Computed values

## In3Se2S, nanosheet
PBEsol+D3(BJ) results
calculated electronic band gap: 1.5 eV

## Ga2Al2BP5 (Cm), v_{P}[0] (next to 3 B and 1 Ga), periodic cell with 30 atoms
PBE+D3(BJ) results
calculated width of the largest electronic gap close to EF: 0.295 eV
calculated HOMO-LUMO gap: 0.000 eV

## zinc-blende ZrC (F-43m), neutral O interstitial, 32-atom cell, C-rich
DFT-LDA results
formation enthalpy: -2.6 eV

## Ge6STe5 (P1), Cu_{Ge} (site 4 of 6), 1/12 substitution
AM05 results
remark: doubtful: it includes the strain energy of another functional's geometry
substitution energy: 0.5 eV

## GaIn3As4 (R3m), (11-20) surface, 4.3 Å film
GGA-PBE results
calculated electronic band gap: 1.5 eV
experiment: bulk In0.75Ga0.25As (alloy, F-43m): band gap = 0.57 eV (12 K, band-to-band photoluminescence peak)

## Ti3CN2 (C2/m), v_{Ti}[0] (site 2 of 4), periodic cell with 36 atoms
GGA-PBEsol results
DOS within ~0.4 eV of EF: 0.286 states/eV per atom

## MnP-type IrSi (Pnma), (100) surface, 16.7 Å film
r²SCAN+SOC results
calculated electronic band gap: 0.0 eV

## PdNi (R-3m), (10-10) surface, 6.1 Å film
PW91 results
remark: doubtful: it includes the strain energy of another functional's geometry
surface energy: 1.6 J/m²

## PtFe (R-3m)
GGA-PBE results
crystallographic density Dx: 14.74 g/cm^3
avg. NN distance rNN: 2.697 angstrom
avg. distance from Pt to its 12 NNs: 2.714 angstrom
experiment: PtFe (tetraferroplatinum, P4/mmm): density = 15.07 g/cm³

## ordered InSe0.5S0.5 (R3m), P_{S} (site 1 of 2), 1/8 substitution
rVV10 results
calculated HOMO-LUMO gap: 0.000 eV

## hcp elemental ruthenium(0001), 4.3 Å thick film
GGA-PBEsol results
vacuum work function: 5.2 eV
experiment: work function = 5.52 eV (single crystal, (0001) face, photoemission)

## PtCuAl3 (P-3m1), Zn substituting for Al (next to 6 Al, 1 Cu and 4 Pt), 1 in 18
PET-OMat-S (machine-learned potential) results
substitution energy: 0.5 eV